## monoclinic ordered W0.5Mo0.5S2 [Cm], two-dimensional structure, 1 layer
PBE+rVV10L results
calculated band gap: 1.80 eV
expt.: W0.5Mo0.5S2 (alloy, P63/mmc): band gap 2.2 eV (1 layer, 300 K, scanning tunnelling spectroscopy)

## alpha-TiNBr [Pmmn]
r2SCAN+rVV10 results
calculated band gap: 0.86 eV

## InP
DFT (LDA) results
calculated band gap: 0.19 eV
expt.: band gap 1.3 eV (p-type)

## monoclinic WTaS4 [Cm]
MS2 results
calculated band gap: 0.00 eV

## trigonal ordered ZnS0.75Se0.25 [P3m1], (11-20)-oriented surface, 7.7 Å film
DFT-PBEsol results
calculated band gap: 2.54 eV

## rhombohedral TaAlCSi [R3m], (11-20)-oriented surface, 6.1 Å film
revPBE results
calculated band gap: 0.00 eV

## monoclinic Zn2MgO3 [C2]
DFT-PBE results
calculated band gap: 1.54 eV
expt.: Zn2MgO3 (alloy, P63mc): band gap 3.99 eV (film, optical transmission)

## orthorhombic TiO2 [Pnma]
DFT-HSE06 results
calculated band gap: 4.81 eV
expt.: TiO2 (TiO2(B)): band gap 3.0 eV (n-type)

## monoclinic NbTaHf2C4 [C2/m], (010)-oriented surface, 4.8 Å film
DFT-r2SCAN results
calculated band gap: 0.00 eV

## Mo2SeTe3, sheet
DFT-PBEsol results
calculated band gap: 0.00 eV

## orthorhombic ZnMg5O6 [Cmmm], (010)-oriented surface, 6.3 Å film
DFT-HSE06 results
calculated band gap: 3.81 eV

## monoclinic SnSi3CGe3 [Cm], (010)-oriented surface, 3.8 Å film
DFT-PBEsol results
calculated band gap: 0.64 eV

## hexagonal ordered Sc0.5Al0.5N [P-6m2], (11-20)-oriented surface, 3.5 Å film
DFT-HSE06 results
calculated band gap: 2.18 eV

## BiSb3Se2Te4 [Cm], sheet, 1 layer
RPBE+D3 results
calculated band gap: 0.75 eV

## 2H-InAgO2
DFT-PBE results
calculated band gap: 0.29 eV
expt.: InAgO2 (α, delafossite, R-3m): band gap 1.92 eV

## monoclinic InAlSc2N4 [Cm]
DFT-PBEsol results
calculated band gap: 1.26 eV